Calculations on PbAg2Br4 in C2/m ((010) in-plane biaxial strain of -0.75%) with GFN1-xTB (tight binding) (remark: doubtful: it relaxed to a cell whose proportions differ from the given one's by over 8%; without LO-TO splitting) yield a highest Γ-point phonon frequency of 177 cm-1.
Calculations on CuRu2Nb3 in P4/mmm with PET-MAD-S 1.6 (machine-learned potential) (remark: without LO-TO splitting) yield a highest Γ-point phonon frequency of 197 cm-1.
Calculations on AuPdCa2 in Fm-3m (+1% biaxial strain in (110), no Poisson relaxation) with PET-OMat-S (machine-learned potential) (remark: without LO-TO splitting) yield a highest Γ-point phonon frequency of 198 cm-1.
With SevenNet-0 (machine-learned potential), we obtain for Sc2CS in R3m ((0001) in-plane biaxial strain of +2%) (remark: without LO-TO splitting) a highest Γ-point phonon frequency of 483 cm-1.
Calculations on Ba4C3F in Pm-3m with SevenNet-0 (machine-learned potential) (remark: without LO-TO splitting) yield a highest Γ-point phonon frequency of 219 cm-1.
Calculations on FeNaS3 in R-3 ((0001) in-plane biaxial strain of -1%) with PBEsol (remark: without LO-TO splitting) yield a highest Γ-point phonon frequency of 446 cm-1.
With r2SCAN, we obtain for TiCuAg in I4mm (remark: without LO-TO splitting) a highest Γ-point phonon frequency of 250 cm-1.
With r2SCAN, we obtain for Cr2FeS4 in C2/m (under an applied pressure of 12 GPa) (remark: without LO-TO splitting) a highest Γ-point phonon frequency of 480 cm-1. When Cr2FeS4 (cubic spinel, Fd-3m) at ambient pressure is measured, the highest zone-centre phonon is 380 cm⁻¹ (single crystal, FIR reflectivity).
With PBEsol, we obtain for RhKSe2 in R3m (remark: without LO-TO splitting) a highest Γ-point phonon frequency of 237 cm-1.
With r2SCAN, we obtain for Co2B in I4/mcm (remark: without LO-TO splitting) a highest Γ-point phonon frequency of 529 cm-1.
With r2SCAN, we obtain for SnInSb in P63mc (uniaxial strain ∥ [0001]: +2.4%) (remark: without LO-TO splitting) a highest Γ-point phonon frequency of 136 cm-1.
Calculations on PtRu in P4/mmm with PBEsol (remark: without LO-TO splitting) yield a highest Γ-point phonon frequency of 211 cm-1.